Computed values

Compound  Space group  System  measured  Theory  Remark  Result
K₃OBr  P4/mbm  (101)-oriented surface, 10.6 Å film  -  SCAN+rVV10  -  ionization energy 1.7 eV
CuCd₂InSe₄  Cm  (010)-oriented surface, 10.5 Å film  bulk CuCd2InSe4 (alloy, F-43m): band gap 1.05 eV  HISS  -  calculated band gap 1.8 eV
MgTi₂Pd₉  P4/mmm  neutral Vac_Pd center (site 3 of 4), 48-atom cell  -  r²SCAN  -  density of states within about 0.4 eV of the Fermi level 0.537 states/eV per atom
Hf3TiS8  R-3m  sheet, 1 layer  -  r2SCAN+SOC  -  electron affinity 5.5 eV
PbGe₂Se₃  Cmcm  -  -  HSE06  -  volume 25 Å³/atom
LaTa2Ir2  I4/mmm  neutral La-on-Ta antisite, 25-atom cell  -  optB88-vdW  -  density of states within about 0.4 eV of the Fermi level 0.588 states/eV per atom
C14 Be₂Re  -  (10-10)-oriented surface, 3.8 Å film  -  PET-OMat-S (machine-learned potential)  -  surface energy 3.5 J/m2
chalcopyrite CuGaSe2  I-42d  Fe substituting for Ga, 1 in 8  -  PBEsol  -  substitution energy 1.4 eV
LaNbO4  I41/a  Zn substituting for Nb, 1 in 10  -  PBEsol  -  substitution energy 11.0 eV
SrPb2Ti3O9  Pm  neutral Ti vacancy (site 2 of 3), 30-atom cell, from the pure elements  -  r2SCAN+rVV10  -  formation energy 12.5 eV
Sb₂S₂Te  R-3m  2D slab, 1 layer  -  PET-OMat-S+D3(BJ) (machine-learned potential)  -  cleavage energy 0.3 J/m2
RbHS  P21/m  (010) surface, 10.1 Å film  -  HSE06  -  electron affinity 1.4 eV
beta-silver gallium oxide  -  (100)-oriented surface, 8.2 Å film  -  r²SCAN  -  electron affinity 5.0 eV
BaNi₂Si  -  thin (100)-oriented layer, about 10 Å thick  -  r²SCAN  -  density of states within about 0.2 eV of the Fermi level 0.579 states/eV per atom
In3As2Sb  P-3m1  neutral Sb interstitial, 24-atom cell  -  PBEsol  -  largest shift of a host atom 0.544 Å
Mn₂Fe  C2/c  (001)-oriented surface, 5.9 Å film  -  PBEsol  doubtful  work function 5.1 eV